[PBEsol] ordered Ge0.25Si0.75O2 (C2): lattice constant a = 7.096 Å, lattice constant b = 7.090 Å, lattice constant c = 6.990 Å
[r2SCAN+D3(BJ)] ordered InTe0.5Se0.5 (P6_3mc), Pb_In (next to 1 In and 3 Te), 1 out of 16: lattice constant a = 4.188 Å, lattice constant c = 17.52 Å, mean distance from the doped site to its 4 nearest neighbours = 2.969 Å, change in volume per atom = 0.823 %
[PBEsol] MgO (magnesium oxide), P_O, 1 out of 16: lattice constant a = 4.312 Å, mean distance from the doped site to its 6 nearest neighbours = 2.337 Å, change in volume per atom = 7.135 %
[PBE] TiTaAl4 (Amm2): lattice constant a = 4.002 Å, lattice constant b = 3.931 Å, lattice constant c = 12.25 Å, density = 5.804 g/cm³, mean distance to the nearest neighbour = 2.729 Å, shortest distance between two atoms = 2.717 Å
[r2SCAN] rhombohedral KNbO3 (R3m): lattice constant a = 5.680 Å, lattice constant c = 6.984 Å
[r2SCAN] PbMgSeTe (R3m), Bi_Pb, 1 out of 7: lattice constant a = 4.237 Å, lattice constant c = 21.44 Å, mean distance from the doped site to its 6 nearest neighbours = 3.140 Å, change in volume per atom = 0.099 %
[PBEsol] Ti4S4TeSe3, P substituting for Se in a sheet, 1 in 9: lattice constant a = 6.858 Å, height between the outermost atoms = 3.287 Å, mean distance from the doped site to its 3 nearest neighbours = 2.425 Å, change in area per atom = -0.530 %
[PBEsol] Li3Au (Fm-3m): lattice constant a = 6.256 Å, density = 5.909 g/cm³, mean distance to the nearest neighbour = 2.709 Å, shortest distance between two atoms = 2.709 Å; vs lab value: a = 6.302 Å (Fe3Al type (D0_3))
[PBE] AuCu2AsS4 (P-42m), Mg_Au, 1 out of 4: lattice constant a = 5.488 Å, lattice constant c = 5.381 Å, mean distance from the doped site to its 4 nearest neighbours = 2.437 Å, change in volume per atom = 0.344 %
[PBE] TaSe2, P substituting for Se in a sheet, 1 in 24: lattice constant a = 3.470 Å, height between the outermost atoms = 3.466 Å, mean distance from the doped site to its 3 nearest neighbours = 2.450 Å, change in area per atom = -0.017 %
[PBE] CaMnSi (P4/nmm): lattice constant a = 3.934 Å, lattice constant c = 7.765 Å, density = 3.402 g/cm³, mean distance to the nearest neighbour = 2.600 Å, shortest distance between two atoms = 2.394 Å; vs lab value: a = 4.178, c = 7.158 Å (diffraction)
[PBEsol] Ni2TlS2 (I4/mmm): lattice constant a = 3.713 Å, lattice constant c = 12.56 Å; vs lab value: a = 3.792, c = 12.77 Å (diffraction)
[PBEsol] Cs3AlO3 (P2_1/c), P_O (site 2 of 3), 1 out of 12: lattice constant a = 8.143 Å, lattice constant b = 13.04 Å, lattice constant c = 7.135 Å, mean distance from the doped site to its 2 nearest neighbours = 2.480 Å, change in volume per atom = 6.363 %
[PBE] WMoCuAl5 (P4/mmm), Co_Cu, 1 out of 4: lattice constant a = 3.783 Å, lattice constant c = 8.249 Å, mean distance from the doped site to its 12 nearest neighbours = 2.702 Å, change in volume per atom = -0.186 %
[PBE] LaGdO3 (lanthanum gadolinium oxide) (P3m1), +1% biaxial strain in the (0001) plane: lattice constant a = 3.884 Å, lattice constant c = 6.002 Å
[PBE] MgZnSe2 (P-4m2), Fe substituting for Mg, 25% Fe: lattice constant a = 4.108 Å, lattice constant c = 5.865 Å, mean distance from the doped site to its 4 nearest neighbours = 2.482 Å, change in volume per atom = -1.939 %